Computed values

Task: estimate the HSE06 hybrid DFT result for orthorhombic Ba2Mg2AlGa5 (#21).
Answer: volume 23.9 Å³/atom

Task: estimate the DFT (PBEsol) result for Au2CdSnS4 (I-42m).
Answer: volume 23.6 Å³/atom

Task: estimate the DFT (PBEsol) result for Ga (Cmcm).
Answer: volume 18.0 Å³/atom
Measurements on Ga (Cmcm) find a volume of 18.68 Å³/atom (257 K, diffraction).

Q: What does DFT (PBEsol) give for tetragonal ordered Ge0.8Si0.2 (#139)?
A: The volume is 18.1 Å³/atom.

Q: What does MACE-MPA-0 (machine-learned potential) give for tetragonal CdZnSnSe4 (#82)?
A: The volume is 28.7 Å³/atom.

Q: What does HSE06 hybrid DFT give for cubic AuAgIn (#216)?
A: The volume is 22.6 Å³/atom.

Task: estimate the HSE06+D3(BJ) result for Sn4TiS4Se6 (P3m1).
Answer: volume 22.7 Å³/atom

Q: What does BEEF-vdW give for rhombohedral Ba3Sb2S4Te2 (#166)?
A: The volume is 32.9 Å³/atom.

Task: estimate the MACE-MPA-0+D3(BJ) (machine-learned potential) result for rhombohedral CsPbBr3 (#167).
Answer: volume 40.7 Å³/atom
Experimentally, CsPbBr3 (Pnma) has a volume of 39.66 Å³/atom (293 K, diffraction).

Task: estimate the r²SCAN+SOC result for tetragonal AgHg2InS4 (#121).
Answer: volume 25.2 Å³/atom

Q: What does vdW-DF-C09 give for RbMgAuS2 (Cmme)?
A: The volume is 24.5 Å³/atom.

Q: What does DFT (PBEsol) give for orthorhombic CaZn2GaAl (#22)?
A: The volume is 18.5 Å³/atom.

Q: What does rev-vdW-DF2 give for LaAlO3 (Imma)?
A: The volume is 11.1 Å³/atom.
When LaAlO3 (Pm-3m) is measured, the volume is 11.11 Å³/atom (diffraction).

Task: estimate the HSE06 hybrid DFT result for orthorhombic Mg3Rh2Cu (#65).
Answer: volume 14.9 Å³/atom

Q: What does r2SCAN meta-GGA give for monoclinic BAl2N3 (#9)?
A: The volume is 8.8 Å³/atom.

Q: What does PET-OMat-S (machine-learned potential) give for tetragonal Hf4ZrTiSn2 (#139)?
A: The volume is 21.3 Å³/atom.